## orthorhombic HfIrAg (space group Cmcm), on the lattice of HfIrCu
HISS results
computed VBM–CBM gap: 0.00 eV

## tetragonal AgInSe2 (space group P4_2/m)
r2SCAN0 results
computed VBM–CBM gap: 4.07 eV
measured: AgInSe2 (chalcopyrite, I-42d): band gap = 1.24 eV

## orthorhombic PbMgS2 (space group Pmmn)
HSEsol results
computed VBM–CBM gap: 1.78 eV

## monoclinic MgMn2Cl6 (space group C2/m)
r2SCAN+rVV10 results
remark: not the ground state
computed VBM–CBM gap: 2.89 eV

## Cu2GeS3 (space group Imm2), +4.5% biaxial strain in the (100) plane, other dimensions held
HSE06 results
remark: doubtful
computed VBM–CBM gap: 0.56 eV
measured: unstrained Cu2GeS3 (Cc): band gap = 1.59 eV (exciton photoluminescence)

## monoclinic AuCl3 (space group P2_1/c), +3% biaxial strain in the (001) plane, other dimensions held
HSE06@PBE results
computed VBM–CBM gap: 2.55 eV

## tetragonal Cr2Ga (space group I4/mcm)
r2SCAN results
remark: doubtful: it relaxed to a cell whose proportions differ from the given one's by over 8%
computed VBM–CBM gap: 0.00 eV

## hexagonal Ni3Co (space group P6_3/mmc), -1.2% biaxial strain in the (0001) plane
HSE06 results
computed VBM–CBM gap: 0.00 eV

## orthorhombic MoO3 (space group Cmcm), +1.6% biaxial strain in the (100) plane
WC results
computed VBM–CBM gap: 0.00 eV
measured: unstrained MoO3 (Pnma): band gap = 2.9 eV (direct)

## chalcopyrite ZnGeP2, -1.5% biaxial strain in the (110) plane
HSE06 results
computed VBM–CBM gap: 1.88 eV
measured: unstrained ZnGeP2 (I-42d): band gap = 2.0 eV (single crystal, absorption edge and electroreflectance)

## C9H8ClNO3 (space group P-1), at 6 GPa
GW (G0W0@r2SCAN) results
computed VBM–CBM gap: 4.69 eV

## cubic Cs2KSbF6 (space group Fm-3m)
PBE0 results
computed VBM–CBM gap: 6.08 eV

## triclinic Na2MgZrSeS3 (space group P1)
HSE06 results
computed VBM–CBM gap: 1.74 eV

## cubic Pb2CrWO6 (space group Fm-3m)
r2SCAN+rVV10 results
computed VBM–CBM gap: 0.00 eV

## monoclinic BaScAuSe3 (space group P2_1/m)
PBE0 results
computed VBM–CBM gap: 1.60 eV

## Ta2O5 (space group P-1), on the lattice of V2O5
M06 results
computed VBM–CBM gap: 5.59 eV
measured: unstrained Ta2O5 (phase not stated): band gap = 4.0 eV

## orthorhombic Ge2Si3C7 (space group Amm2)
HSE06 results
computed VBM–CBM gap: 0.00 eV

## GaAl4SbAs4 (space group Imm2)
HLE17 results
computed VBM–CBM gap: 1.36 eV

## orthorhombic GaAlPAs (space group Pmm2)
HSE06 results
computed VBM–CBM gap: 1.90 eV

## orthorhombic InAl4P4N (space group Imm2)
HSE06 results
computed VBM–CBM gap: 1.77 eV

## tetragonal MnIr2Al3 (space group P4/mmm), -3.6% biaxial strain in the (110) plane, other dimensions held
PBEsol results
computed VBM–CBM gap: 0.00 eV

## CaMgCu2P2 (space group P-3m1)
r2SCAN+D3(BJ) results
computed VBM–CBM gap: 0.00 eV

## orthorhombic C8H6Cl2N2 (space group Pca2_1)
DD-r2SCANH results
computed VBM–CBM gap: 5.41 eV
measured: optical gap = 3.8 eV (single crystal, along b, 294 K, polarized transmittance)

## tetragonal ordered Sr0.2Ca0.8Ag (space group P4/mmm), -1% biaxial strain in the (001) plane
r2SCAN+SOC results
computed VBM–CBM gap: 0.00 eV